First-principles data

Formula & Symmetry & System & Theory & Average volume per atom [Å3/atom] & measured \\
\hline
hexagonal close-packed Al & - & - & DFT (PBE) & 16.7 & Al (Fm-3m): volume = 16.60 Å³/atom (diffraction) \\
Li2TaNbS6 & Pmc2_1 & - & MACE-MPA-0 (machine-learned potential) & 20.6 & - \\
Ag3AsSe3 & R3c & - & PET-MAD-S 1.6 (machine-learned potential) & 24.0 & volume = 23.06 Å³/atom (diffraction) \\
EuSnN2 & P3m1 & (10-10) in-plane biaxial strain of -1% & MACE-MPA-0 (machine-learned potential) & 17.9 & - \\
HfTi3O8 & P2 & uniaxial [001] strain of +1% & DFT (PBEsol) & 10.7 & - \\
CuBiO2 & Immm & - & vdW-DF-C09 & 16.4 & - \\
CdAg2Ge & Fm-3m & - & DFT (PBE) & 19.4 & - \\
wurtzite ZnTe & P63mc & - & DFT (PBE) & 29.5 & volume = 27.59 Å³/atom (diffraction) \\
Ba3Ca3InBiO2 & P-4m2 & - & DFT-LDA & 25.9 & - \\
cubic PbTiO3 & Pm-3m & - & DFT (PBE) & 12.5 & PbTiO3 (P4mm): volume = 12.63 Å³/atom (diffraction) \\
BaSrHfTiO6 & Pmmm & - & PBE+U & 13.7 & - \\
Al5PAs3Sb & R3m & - & DFT (PBEsol) & 23.5 & - \\